First-principles data

| Compound | Space group | experiment | Functional | Result |
|---|---|---|---|---|
| Re2C | P63/mmc | - | r2SCAN+D4 | polycrystalline shear modulus G 286 GPa; isotropic modulus of elasticity E 703 GPa; polycrystalline Poisson's ratio ν 0.228; C11 779 GPa; C12 239 GPa; C13 215 GPa |
| Ti$_3$AlC$_2$ (titanium aluminum carbide 312) | P6$_3$/mmc, #194 | shear modulus 124 GPa, Young's modulus 288 GPa (ceramic), Poisson's ratio 0.2 (295 K, pulse-echo ultrasound) | HSEsol | polycrystalline shear modulus G 153 GPa; isotropic modulus of elasticity E 360 GPa; polycrystalline Poisson's ratio ν 0.175; C11 420 GPa; C12 85.9 GPa; C13 77.3 GPa |
| AgAuTe4 | P2/c | - | HSEsol | polycrystalline shear modulus G 22.6 GPa; isotropic modulus of elasticity E 56.7 GPa; polycrystalline Poisson's ratio ν 0.253; C11 70.6 GPa; C12 28.7 GPa; C13 26.5 GPa |
| Zr3Al | Pm-3m | Young's modulus 135 GPa (L1_2) | HSE06 | polycrystalline shear modulus G 62.9 GPa; isotropic modulus of elasticity E 157 GPa; polycrystalline Poisson's ratio ν 0.247; C11 162 GPa; C12 74.4 GPa; C13 74.4 GPa |
| fluorite calcium fluoride | - | shear modulus 42.5 GPa (fluorite), Young's modulus 110 GPa (295.5 K, Hill average of single-crystal constants), Poisson's ratio 0.29 (fluorite), C11 164.2 GPa (298 K, adiabatic), C12 43.98 GPa (single crystal, 298 K) | LAK | polycrystalline shear modulus G 45.7 GPa; isotropic modulus of elasticity E 118 GPa; polycrystalline Poisson's ratio ν 0.292; C11 176 GPa; C12 53.5 GPa; C13 53.5 GPa |
| jacobsite (manganese ferrite) | - | - | optB86b-vdW | polycrystalline shear modulus G 48.9 GPa; isotropic modulus of elasticity E 133 GPa; polycrystalline Poisson's ratio ν 0.362; C11 204 GPa; C12 139 GPa; C13 139 GPa |
| rock-salt terbium nitride | - | - | SCAN | polycrystalline shear modulus G 130 GPa; isotropic modulus of elasticity E 313 GPa; polycrystalline Poisson's ratio ν 0.207; C11 356 GPa; C12 88.7 GPa; C13 88.7 GPa |
| B3 beryllium telluride | - | BeTe (F-43m): C11 89 GPa (film, Raman frequencies of folded acoustic phonons) | rev-vdW-DF2 | polycrystalline shear modulus G 40.3 GPa; isotropic modulus of elasticity E 98.0 GPa; polycrystalline Poisson's ratio ν 0.217; C11 96.8 GPa; C12 38.2 GPa; C13 38.2 GPa |
| ε-cobalt monosilicide | - | C11 345.3 GPa (single crystal, 300 K), C12 133.2 GPa (single crystal, 6.5 K, sound velocities) | r2SCAN+D3 | polycrystalline shear modulus G 139 GPa; isotropic modulus of elasticity E 354 GPa; polycrystalline Poisson's ratio ν 0.270; C11 440 GPa; C12 165 GPa; C13 165 GPa |
| β-Ga2O3 | C2/m | shear modulus 79.9 GPa (single crystal, resonant ultrasound spectroscopy), Young's modulus 261 GPa (β, single crystal, thin suspended crystal, nanomechanical resonator), Poisson's ratio 0.295 (β, Voigt average from measured single-crystal stiffnesses) | vdW-DF2 | polycrystalline shear modulus G 63.5 GPa; isotropic modulus of elasticity E 165 GPa; polycrystalline Poisson's ratio ν 0.303; C11 197 GPa; C12 101 GPa; C13 96.7 GPa |
| monoclinic zinc tungstate | - | - | revPBE+D3 | polycrystalline shear modulus G 50.1 GPa; isotropic modulus of elasticity E 135 GPa; polycrystalline Poisson's ratio ν 0.342; C11 217 GPa; C12 96.9 GPa; C13 110 GPa |
| W5B21 | P63/m | - | AM05 | polycrystalline shear modulus G 254 GPa; isotropic modulus of elasticity E 593 GPa; polycrystalline Poisson's ratio ν 0.169 |
| B1 rubidium iodide | - | shear modulus 5 GPa, Young's modulus 13.04 GPa (NaCl structure, polycrystal, 298 K, Voigt-Reuss-Hill average of single-crystal constants, from single-crystal elastic constants), Poisson's ratio 0.303 (isotropic average of measured elastic constants), C11 25.73 GPa (300 K), C12 3.6 GPa | rVV10 | polycrystalline shear modulus G 5.75 GPa; isotropic modulus of elasticity E 15.1 GPa; polycrystalline Poisson's ratio ν 0.309; C11 34.3 GPa; C12 2.6 GPa; C13 2.6 GPa |
| Pd | Fm-3m | shear modulus 50 GPa (fcc, 293 K), Young's modulus 124 GPa (fcc), Poisson's ratio 0.39 (fcc, 298 K, annealed), C11 224 GPa (fcc), C12 177.1 GPa (single crystal, 293 K, ultrasonic) | vdW-DF3-opt2 | polycrystalline shear modulus G 47.8 GPa; isotropic modulus of elasticity E 132 GPa; polycrystalline Poisson's ratio ν 0.380; C11 218 GPa; C12 166 GPa; C13 166 GPa |
| RbTiO(PO$_4$) (rubidium titanyl phosphate) | Pna2$_1$, #33 | - | vdW-DF3-opt2 | polycrystalline shear modulus G 52.7 GPa; isotropic modulus of elasticity E 131 GPa; polycrystalline Poisson's ratio ν 0.246; C11 161 GPa; C12 42.1 GPa; C13 47.0 GPa |
| Bi$_2$Ge$_3$O$_9$ | P6$_3$/m, #176 | - | rVV10 | polycrystalline shear modulus G 30.2 GPa; isotropic modulus of elasticity E 76.3 GPa; polycrystalline Poisson's ratio ν 0.265; C11 106 GPa; C12 26.6 GPa; C13 36.2 GPa |